{"formula": "CdSnO2", "sg": "P4/nmm, no. 129", "xc": "LDA", "N(E) within ~0.2 eV of EF [states/eV per atom]": 0.190}
{"formula": "Ca3Pb", "sg": "Pm-3m, no. 221", "case": "+0.8% axial strain in the [001] direction", "xc": "r2SCAN", "remark": "doubtful: differences from other cells or methods may come from unequal k-meshes, smearings or other settings", "N(E) within ~0.2 eV of EF [states/eV per atom]": 0.142, "strain-induced change in total energy [meV per atom]": 2.105, "stress along the uniaxial loading direction (positive for tension) [GPa]": 0.461}
{"formula": "InSn", "sg": "C2/m, no. 12", "xc": "PBE", "N(E) within ~0.2 eV of EF [states/eV per atom]": 0.470, "average Fermi velocity [10⁵ m/s]": 13.18}
{"formula": "Cr3Si-type Mo3Al", "case": "+2.4% biaxial (001) strain at constant perpendicular cell length", "xc": "r2SCAN", "N(E) within ~0.2 eV of EF [states/eV per atom]": 0.471, "strain-induced change in total energy [meV per atom]": 28.91, "half-trace of the in-plane stress tensor (compression negative) [GPa]": 12.27}
{"formula": "TaWSe4", "sg": "P-6m2", "case": "+0.5% biaxial strain in the (0001) plane", "xc": "rev-vdW-DF2", "N(E) within ~0.2 eV of EF [states/eV per atom]": 0.437, "strain-induced change in total energy [meV per atom]": 0.636, "half-trace of the in-plane stress tensor (compression negative) [GPa]": 1.043}
{"formula": "Hf2CSn MAX phase", "sg": "P63/mmc, no. 194", "xc": "LDA", "N(E) within ~0.2 eV of EF [states/eV per atom]": 0.350}
{"formula": "PdRuSi2", "sg": "Pmc21", "xc": "PBE", "remark": "doubtful", "N(E) within ~0.2 eV of EF [states/eV per atom]": 0.156}
{"formula": "Co3Pt2Ni3", "sg": "P-4m2, no. 115", "case": "(001) biaxial strain, ε = +0.8%", "xc": "LDA", "N(E) within ~0.2 eV of EF [states/eV per atom]": 1.316, "spin polarization P close to the Fermi level [%]": -52.31, "highest spin magnetic moment among all atomic sites [μ_B]": 1.630, "strain-induced change in total energy [meV per atom]": 1.181, "half-trace of the in-plane stress tensor (compression negative) [GPa]": 2.186}
{"formula": "hcp ruthenium metal", "case": "pressurized to 6 GPa", "xc": "LDA", "N(E) within ~0.2 eV of EF [states/eV per atom]": 0.745, "average Fermi velocity [10⁵ m/s]": 7.188}
{"formula": "SrCo2As2", "sg": "I4/mmm, no. 139", "case": "+6.75% [001]/[110] shear strain", "xc": "r2SCAN", "N(E) within ~0.2 eV of EF [states/eV per atom]": 0.553, "spin polarization P close to the Fermi level [%]": 22.13, "highest spin magnetic moment among all atomic sites [μ_B]": 0.623}
{"formula": "SiGe2C", "sg": "P-4m2, no. 115", "case": "+1% axial strain in the [100] direction", "xc": "GFN1-xTB (tight binding)", "N(E) within ~0.2 eV of EF [states/eV per atom]": 0.092, "strain-induced change in total energy [meV per atom]": 0.622, "stress along the uniaxial loading direction (positive for tension) [GPa]": 1.131}
{"formula": "LiFeP", "sg": "P4/nmm, no. 129", "case": "-1.5% axial strain in the [001] direction", "xc": "LDA (VWN)", "N(E) within ~0.2 eV of EF [states/eV per atom]": 0.504}
{"formula": "HfSeTe", "sg": "P-6m2, no. 187", "xc": "r2SCAN+rVV10", "N(E) within ~0.2 eV of EF [states/eV per atom]": 0.259}
{"formula": "TaVRu2", "sg": "P4/mmm, no. 123", "case": "-2.25% biaxial (001) strain at constant perpendicular cell length", "xc": "r2SCAN", "N(E) within ~0.2 eV of EF [states/eV per atom]": 0.774, "average Fermi velocity [10⁵ m/s]": 4.192, "strain-induced change in total energy [meV per atom]": 29.47, "half-trace of the in-plane stress tensor (compression negative) [GPa]": -15.19}
{"formula": "NaAlSi", "sg": "P4/nmm", "case": "+1.5% biaxial strain in the (001) plane", "xc": "PBEsol", "N(E) within ~0.2 eV of EF [states/eV per atom]": 0.137, "strain-induced change in total energy [meV per atom]": 2.441, "half-trace of the in-plane stress tensor (compression negative) [GPa]": 1.495}
{"formula": "LuRuB", "sg": "P-62m, no. 189", "xc": "AM05", "N(E) within ~0.2 eV of EF [states/eV per atom]": 0.727}
{"formula": "NiSi", "sg": "Pm-3m", "case": "on the lattice of NiGa", "xc": "PBE+SOC", "N(E) within ~0.2 eV of EF [states/eV per atom]": 0.411, "highest spin magnetic moment among all atomic sites [μ_B]": 0.000}
{"formula": "Zr3CN2", "sg": "P-3m1", "case": "+2.25% uniaxial strain along [1-100], other dimensions held", "xc": "PBE", "N(E) within ~0.2 eV of EF [states/eV per atom]": 0.301}
{"formula": "Pt2Ge", "sg": "P63/mmc, no. 194", "xc": "SCAN", "N(E) within ~0.2 eV of EF [states/eV per atom]": 0.438}
{"formula": "MoTi2Se6", "sg": "C2/m", "xc": "LDA", "N(E) within ~0.2 eV of EF [states/eV per atom]": 0.646}
{"formula": "fcc platinum", "xc": "PBEsol", "N(E) within ~0.2 eV of EF [states/eV per atom]": 1.890, "average Fermi velocity [10⁵ m/s]": 4.143}
{"formula": "FeCr2Se4", "sg": "C2/m", "case": "-3% biaxial strain in the (010) plane", "xc": "LDA", "N(E) within ~0.2 eV of EF [states/eV per atom]": 0.889, "strain-induced change in total energy [meV per atom]": 21.98, "half-trace of the in-plane stress tensor (compression negative) [GPa]": -7.871}
{"formula": "indium(I) oxide (In2O)", "sg": "Pn-3m, no. 224", "xc": "r2SCAN", "N(E) within ~0.2 eV of EF [states/eV per atom]": 0.409}
{"formula": "full-Heusler Ni2MnSn", "xc": "PBE", "N(E) within ~0.2 eV of EF [states/eV per atom]": 0.648, "average Fermi velocity [10⁵ m/s]": 4.501, "spin polarization P close to the Fermi level [%]": -26.22, "highest spin magnetic moment among all atomic sites [μ_B]": 3.583}
{"formula": "Fe2Co3PtNi2", "sg": "Pmmm, no. 47", "case": "(001) biaxial strain, ε = -2%", "xc": "PBEsol", "N(E) within ~0.2 eV of EF [states/eV per atom]": 0.844, "spin polarization P close to the Fermi level [%]": -53.00, "highest spin magnetic moment among all atomic sites [μ_B]": 2.718, "strain-induced change in total energy [meV per atom]": 8.256, "half-trace of the in-plane stress tensor (compression negative) [GPa]": -5.813}
{"formula": "TiPdGe", "sg": "P-62m, no. 189", "xc": "LDA", "N(E) within ~0.2 eV of EF [states/eV per atom]": 0.481}
{"formula": "CoFe", "sg": "R-3m", "case": "+1.5% uniaxial strain along [0001]", "xc": "PBE", "N(E) within ~0.2 eV of EF [states/eV per atom]": 1.071, "average Fermi velocity [10⁵ m/s]": 2.967, "spin polarization P close to the Fermi level [%]": -53.84, "highest spin magnetic moment among all atomic sites [μ_B]": 2.443, "experiment": "unstrained CoFe (Pm-3m): ordered moment 2.9 μB (for Fe, ordered alloy, neutron diffraction and magnetometer)"}
{"formula": "rutile-type ferrous fluoride", "case": "same cell size and shape as ZnF2", "xc": "PBE", "N(E) within ~0.2 eV of EF [states/eV per atom]": 0.976, "spin polarization P close to the Fermi level [%]": -100, "highest spin magnetic moment among all atomic sites [μ_B]": 3.575, "experiment": "unstrained FeF2 (rutile, P42/mnm): ordered moment 3.93 μB (single crystal, for Fe, high-energy nonresonant magnetic x-ray diffraction)"}
{"formula": "ordered In0.5Al0.5As0.5Sb0.5", "sg": "R3m, no. 160", "xc": "PBE", "N(E) within ~0.2 eV of EF [states/eV per atom]": 0.468}
{"formula": "silicon carbide (SiC)", "sg": "P63/mmc, no. 194", "xc": "r2SCAN+rVV10", "N(E) within ~0.2 eV of EF [states/eV per atom]": 0.095}
{"formula": "HfTi2IrSi4", "sg": "Pm", "case": "+2.4% biaxial strain in the (001) plane", "xc": "SCAN", "N(E) within ~0.2 eV of EF [states/eV per atom]": 0.462}
{"formula": "ordered Hf0.5Ti0.5Ge", "sg": "Cmmm, no. 65", "xc": "PW91", "N(E) within ~0.2 eV of EF [states/eV per atom]": 0.444}